First-principles data

## As3Se2 (R-3m)
anisotropic Eliashberg theory in r2SCAN results
remark: relaxed again to a c axis 11% longer than its try's
anisotropic Eliashberg Tc (r2SCAN, with any spin-orbit correction): 0.8 K

## Ca7Ge2Bi2 (R-3m, rhombohedral)
r²SCAN results
magnetic moment per atom: 0.00 μB/atom

## Mo2MnB2 (P4/mbm)
r²SCAN results
volume: 10.7 Å^3/atom

## MgNbB4 (P6/mmm, hexagonal)
r²SCAN results
ρ(300 K) for 8 nm × 8 nm wire from r2SCAN: 24.5 μΩ·cm

## LiMnF3 (R-3, rhombohedral)
r2SCAN+U, at 0 K, by one route results
Ps: 0 μC/cm²

## LuMgFeO4 (R3m, rhombohedral), gap: HSE06, wavelength: 193, thickness: 500
an independent-particle absorption spectrum (r2SCAN+U, shifted to HSE06's gap) results
computed energy of the absorption threshold above the fundamental gap: 0.00 eV
index of refraction n for 193 nm light: 2.05
Δn(193 nm): 0.507

## NaTmZnS3 (R3m, rhombohedral), temperature: 300
Boltzmann equation in r2SCAN+rVV10 results
average lattice thermal conductivity at 300 K (r2SCAN+rVV10): 4.7 W/(m K)
lowest directional κL at 300 K (r2SCAN, phonon BTE): 2.05 W/(m K)
ratio of maximum to minimum directional lattice thermal conductivity at 300 K from the Boltzmann transport equation with the r2SCAN functional: 2.91
average phonon broadening relative to mode frequency at 300 K from the BTE with the r2SCAN functional: 1.91 %
relative coherence contribution to the lattice thermal conductivity at 300 K (BTE, r2SCAN): 1.80 %

## TaW7 (Im-3m)
r²SCAN results
density: 18.94 g/cm³
energy above the lowest-energy combination of other phases: 2 meV per atom
cohesive energy Ec: 8.02 eV atom⁻¹
density of states at the Fermi energy: 0.36 per eV per atom

## Ca5Pb3Zr8O24 (Pmc2_1, orthorhombic)
r²SCAN results
magnetic moment per atom: 0.00 μB/atom

## Bi2O2(TeO3) (Cmc2_1, orthorhombic)
HSE06 with spin-orbit coupling results
HSE06+SOC band gap: 3.02 eV
VBM spin splitting (HSE06): 9 meV
linear-in-k spin-splitting parameter of the valence band edge from HSE06: 0.14 eV Å
proportion of Rashba-type spin texture at the VB edge calculated with HSE06: 70 %
HSE06 VB-edge uniaxial spin fraction: 96 %
HSE06 overall share of valence-band-edge spins along a single axis: 96 %
observed: Bi2O2(TeO3) (Aem2): band gap = 3.21 eV

## ternary skutterudite Ge3Ir2Se3 (R-3, rhombohedral)
AMSET without the carriers' screening of phonons (r2SCAN's bands fitted to HSE06's, with spin-orbit coupling) results
relative contribution of polar optical phonons to electron scattering in the pure crystal at 300 K: 92 %
thermoelectric power factor (PF) anisotropy ratio, best/worst axis, with electron doping optimised for the best axis (AMSET, T = 300 K): 2.2
AMSET power factor at 300 K and optimal electron doping along the most favourable axis: 28.4 μW/(cm K²)
electrical conductivity σ calculated with AMSET for 10¹⁹ cm⁻³ electron doping at 300 K: 49 S/cm
μe (n = 10¹⁹ cm⁻³, 300 K, AMSET): 31 cm2/V·s

## BaGa4Te7 (Pmn2_1, orthorhombic)
r2SCAN+rVV10 results
bulk modulus K: 24 GPa

## Cs4Pb3Ge (P-43n, cubic)
HSE results
computed Eg^dir: 1.35 eV
computed SOC-corrected band gap: 1.18 eV

## HfNbMoGa2 (Cmmm, orthorhombic)
r²SCAN results
formation energy per atom: -0.40 eV atom⁻¹

## Ag6Al7O12 (P-31m)
r²SCAN results
633 nm reflectivity contrast between light polarizations: 20 points
imaginary part of the interband dielectric function averaged over 800–2500 nm: 1.8
average 700–1350 nm optical absorption per particle volume for a small spherical nanoparticle in water: 21.1 μm² per μm³
average 400–700 nm optical absorption per particle volume for a small spherical nanoparticle in water: 8.5 μm² per μm³

## GeNb3O3Br8F (P1, triclinic)
r²SCAN results
shear modulus G: 7 GPa
Young's modulus: 18 GPa

## FeRu3Si4 (01-15) surface (R-3m, rhombohedral), NM calculation
r²SCAN results
vacuum work function: 4.73 eV

## Na2SnS3 (C2/m, monoclinic)
r2SCAN+rVV10 results
shear modulus G: 32 GPa
Young's modulus: 77 GPa

## NbCd4 (I4/mmm)
r2SCAN, from the Fermi surface results
average plasma frequency: 5.22 eV

## AgPbZn2O4 (I-42m, tetragonal)
r²SCAN results
volume: 14.6 Å^3/atom

## Co4Al2O9 (P-3c1, trigonal)
GW (G₀W₀@r2SCAN) results
computed energy gap: 2.39 eV

## ZnMnO2 (Pmn21), (120) surface
r²SCAN results
E_surf: 1.12 J/m^2

## wurtzite AlP (P63mc)
G0W0 with the Wannier-Mott model (from r2SCAN) results
remark: with the binding by the Wannier-Mott model
lowest direct exciton energy (G0W0+BSE): 3.54 eV

## Hf8O15 (P1, triclinic)
r²SCAN results
magnetic moment per atom: 0.00 μB/atom